First-principles data

CdPbI4 (R-3m), Al substitutional on Pb, 1 in every 4 substituted | vdW-DF (remark: doubtful) | total magnetic moment per cell 1 Bohr magnetons | max. atomic spin moment ms 0.385 Bohr magnetons
GaAl5N6 (P31m), Cd substitutional on Al (site 2 of 2), with 20% cadmium | GGA-PBEsol | cell parameter a 5.534 Å | cell parameter along the c axis 5.170 Å | doped-site bond distance d_avg, averaged over the 4 nearest neighbours 2.221 Å | relative change in volume per atom 7.510 %
(1 0 0) C38-type manganese aluminum germanide surface, thickness t = 5.8 Å | GGA-PBEsol | magnetic moment 0.77 μB/atom
MoReSe4 (Pmma) | PBE+D3(BJ) | average volume per atom 19.4 Å³/atom
CdTeMoO6 (P-421m), ultrathin sheet, thickness 1 layer | GGA-PBE | E_vac − E_CBM 4.65 eV
PbSnCs2I6 (Pmn21) | GGA-PBE (remark: doubtful) | hole conductivity effective mass (directional harmonic mean) 1.247 m0
(11-20) BiNbLi2O6 surface (R-3), thickness t = 5.2 Å | GGA-PBEsol | valence band maximum below the vacuum level 6.76 eV
TaTiO4 (P21/c) | r2SCAN+D3(BJ)-ATM | magnetic moment 0.17 μB/atom
WTaS4 (P-6m2), Cl substitutional on S (next to 3 W), 1 in every 16 substituted | optB88-vdW (remark: doubtful: it includes the strain energy of another functional's geometry) | ΔE_sub 0.90 eV
(0 1 0) SnBa2 surface (Pnma), thickness t = 8.5 Å | GGA-PBE | E_surf 0.47 J m-2
Hf2CSi (Pmn21), Sb substitutional on Si, 1 in every 8 substituted | GGA-PBEsol | cell parameter a 3.201 Å | cell length b 7.135 Å | cell parameter along the c axis 5.557 Å | doped-site bond distance d_avg, averaged over the 9 nearest neighbours 2.923 Å | relative change in volume per atom 2.728 %
Ga5AlSb6 (P3m1), Si substituting for Ga (site 4 of 5), 1 in 15 | PET-OMat-S (machine-learned potential) | ΔE_sub 1.03 eV
ZrTiO4 (Pmma), (100) surface, 7.8 Å film | r²SCAN | mean nearest-neighbour distance 1.924 Å | vertical distance between the film's topmost and bottommost nuclei 6.479 Å | minimum interatomic distance 1.787 Å
ruthenium, slab model of the (0001) surface, t ≈ 11 Å, outermost Ru atoms replaced with Mo | BLYP | density of states within about 0.2 eV of the Fermi energy 1.240 states/eV per atom
(11-20) Nb2CO surface (P-6m2), thickness t = 9.0 Å | LDA | density of states within about 0.2 eV of the Fermi energy 0.649 states/eV per atom
(0001) PtIr3 surface (P63/mmc), thickness t = 9.0 Å | PET-MAD-S 1.6 (machine-learned potential) | E_surf 2.19 J m-2
TiMoP2 (Imm2), (010) surface, 9.8 Å film | r²SCAN | work function 4.70 eV
SnSiGeC3 (Cm) | r2SCAN0 (remark: doubtful: it includes the strain energy of another functional's geometry) | mixing enthalpy with respect to P3m1 SnSi2C3 and P3m1 SnGe2C3 -2.069 meV per atom
rock-salt yttrium nitride | r²SCAN | calculated band-gap energy 0.60 eV [measured: band gap = 1.5 eV]
(0 0 1) strontium disilicide surface (P4132), thickness t = 8.1 Å | r²SCAN | E_surf 0.93 J m-2
SnZr2GeO8 (Immm) | LDA | formation energy per atom -2.89 eV per atom
GeSi3C3Sn (Cm), neutral antisite Si on the Ge sublattice, 32-atom supercell, referenced to the pure elements | LDA (remark: doubtful: it includes the strain energy of another functional's geometry) | formation enthalpy -0.13 eV
AlInGaPSb2 (C2221) | GGA-PBEsol | cell parameter a 6.041 Å | cell length b 18.06 Å | cell parameter along the c axis 6.034 Å | ρ 4.905 g/cm3 | mean nearest-neighbour distance 2.556 Å | minimum interatomic distance 2.415 Å
gallium phosphide, Ge substitutional on P, with 12.5% germanium | GGA-PBEsol | cell parameter a 5.469 Å | doped-site bond distance d_avg, averaged over the 4 nearest neighbours 2.395 Å | relative change in volume per atom 1.646 %
LaPtIn (P-62m), (10-10) surface, 20.2 Å film | GGA-PBE | density of states within about 0.2 eV of the Fermi energy 0.763 states/eV per atom
Hf3ZrO8 (C222) | GGA-PBE | calculated band-gap energy 4.24 eV
Ge3C (P-6m2) | GGA-PBEsol | formation energy per atom 0.58 eV per atom
Ti2TaRu3 (P4/mmm) | LDA | cell parameter a 3.043 Å | cell parameter along the c axis 9.205 Å
RbWN2F (P4/mmm) | PET-MAD-S 1.6 (machine-learned potential) | B0 151 GPa
Sn4S5Se3 (P1), neutral antisite Se on the S sublattice (site 1 of 5), 24 atoms per supercell | HSE06@PBE | calculated largest gap near EF 1.209 eV | calculated E_gap (HOMO-LUMO) 1.209 eV [measured: undoped SnS1.25Se0.75 (alloy, P-3m1): optical gap = 1.71 eV (300 K, piezoreflectance)]
molybdenum phosphide (Amm2), neutral native Mo interstitial, +2% biaxial (10-10) strain, 32-atom supercell, P-rich conditions | MS2 (remark: doubtful: it includes the strain energy of another functional's geometry) | formation enthalpy 7.61 eV
Cu3In2AlO6 (C2/m) | MACE-MPA-0 (machine-learned potential) | Voigt–Reuss–Hill shear modulus 45.86 GPa | Hill-averaged Young's modulus 123.2 GPa | Poisson's ratio (Voigt–Reuss–Hill average) 0.343 | longitudinal sound velocity vl (polycrystalline) 5.747 km s⁻¹ | transverse elastic wave velocity in the polycrystal 2.811 km s⁻¹ | θD from elastic constants 400.3 K